According to r2SCAN, BeCdHgZnS<sub>4</sub> in Pm (remark: without LO-TO splitting) has a maximum zone-center phonon frequency (no LO-TO splitting) of 501 cm^-1.
According to PBEsol, Mn in R-3m (at 10 gigapascals) (remark: without LO-TO splitting) has a maximum zone-center phonon frequency (no LO-TO splitting) of 315 cm^-1.
At the PBEsol level, NaAl2S3I in Cm (-0.75% biaxial strain in the (001) plane) (remark: without LO-TO splitting) shows a maximum zone-center phonon frequency (no LO-TO splitting) of 483 cm^-1.
At the HSE06 level, TiNi2 in Fd-3m (remark: without LO-TO splitting) shows a maximum zone-center phonon frequency (no LO-TO splitting) of 418 cm^-1.
At the PBE0-1/3 level, wurtz-stannite Ag<sub>2</sub>CdSiS<sub>4</sub> (+3.6% [010]/[100] shear strain) (remark: without LO-TO splitting) shows a maximum zone-center phonon frequency (no LO-TO splitting) of 540 cm^-1.
According to HSE06, hexagonal PdTe (ε = -2.25% along [0001], all other strain components zero) (remark: without LO-TO splitting) has a maximum zone-center phonon frequency (no LO-TO splitting) of 204 cm^-1.
According to SevenNet-l3i5 (machine-learned potential), PtAg<sub>3</sub> in Pm-3m (at 2 gigapascals) (remark: without LO-TO splitting) has a maximum zone-center phonon frequency (no LO-TO splitting) of 170 cm^-1.
According to PET-OMAD-S (machine-learned potential), Sn<sub>5</sub>Si<sub>7</sub> in Cm (at 3 gigapascals) (remark: without LO-TO splitting) has a maximum zone-center phonon frequency (no LO-TO splitting) of 495 cm^-1.
At the r2SCAN level, tilasite (CaMgAsO<sub>4</sub>F) (at 12 gigapascals) (remark: without LO-TO splitting) shows a maximum zone-center phonon frequency (no LO-TO splitting) of 921 cm^-1.
At the r2SCAN level, Y<sub>2</sub>ZnNi<sub>3</sub> in R-3m (remark: without LO-TO splitting) shows a maximum zone-center phonon frequency (no LO-TO splitting) of 248 cm^-1.
At the HSE06 level, TaCo<sub>2</sub>P<sub>2</sub> in P-3m1 (remark: without LO-TO splitting) shows a maximum zone-center phonon frequency (no LO-TO splitting) of 439 cm^-1.
At the r2SCAN level, MnCuZn6 in P4/mmm (+2% biaxial strain in the (001) plane, other dimensions held) (remark: without LO-TO splitting) shows a maximum zone-center phonon frequency (no LO-TO splitting) of 206 cm^-1.
At the MACE-MPA-0 (machine-learned potential) level, Ga4AlP4As in Imm2 (remark: without LO-TO splitting) shows a maximum zone-center phonon frequency (no LO-TO splitting) of 423 cm^-1.
At the PET-OMAD-S (machine-learned potential) level, Al<sub>4</sub>NPAs<sub>2</sub> in P-4m2 (remark: without LO-TO splitting) shows a maximum zone-center phonon frequency (no LO-TO splitting) of 496 cm^-1.
According to HSE06+D3(BJ), ZrSe<sub>3</sub> in P2<sub>1</sub>/m (uniaxially strained by -2% along [010]) (remark: without LO-TO splitting) has a maximum zone-center phonon frequency (no LO-TO splitting) of 313 cm^-1. As measured, unstrained ZrSe3 (P21/m) has a highest zone-centre phonon of 302 cm⁻¹ (298 K, Ag mode, Raman).
According to PBEsol, Sn7Si in R3m (remark: without LO-TO splitting) has a maximum zone-center phonon frequency (no LO-TO splitting) of 310 cm^-1.
At the MACE-MPA-0 (machine-learned potential) level, Pd<sub>3</sub>Al in Pm-3m (constrained to the Pd<sub>3</sub>In lattice) (remark: without LO-TO splitting) shows a maximum zone-center phonon frequency (no LO-TO splitting) of 156 cm^-1.
At the HSE06 level, rock salt ScN (remark: without LO-TO splitting) shows a maximum zone-center phonon frequency (no LO-TO splitting) of 311 cm^-1. As measured, ScN (Fm-3m) has a highest zone-centre phonon of 340.7 cm⁻¹ (film, spectroscopic ellipsometry).
At the SevenNet-0 (machine-learned potential) level, In<sub>2</sub>Se in P-3m1 (remark: without LO-TO splitting) shows a maximum zone-center phonon frequency (no LO-TO splitting) of 121 cm^-1.
At the PBEsol level, Zr<sub>3</sub>RhGa<sub>5</sub> in P-62m (remark: without LO-TO splitting) shows a maximum zone-center phonon frequency (no LO-TO splitting) of 242 cm^-1.
At the HSE06 level, ordered Sc<sub>0.2</sub>In<sub>0.6</sub>Al<sub>0.2</sub>N in R3m (uniaxially strained by +1% along [1-100]) (remark: without LO-TO splitting) shows a maximum zone-center phonon frequency (no LO-TO splitting) of 753 cm^-1.
According to PET-OMAD-S (machine-learned potential), ScAg in Cmcm (remark: without LO-TO splitting) has a maximum zone-center phonon frequency (no LO-TO splitting) of 202 cm^-1.
According to PBEsol, AgSn<sub>2</sub> in Fm-3m (ε<sub>biax</sub> = +1.6% in the (111) plane, all other strains zero) (remark: without LO-TO splitting) has a maximum zone-center phonon frequency (no LO-TO splitting) of 114 cm^-1.
At the PBEsol level, In<sub>2</sub>CoNiSb<sub>2</sub> in R3m ((10-10) in-plane biaxial strain of -0.5%) (remark: without LO-TO splitting) shows a maximum zone-center phonon frequency (no LO-TO splitting) of 202 cm^-1.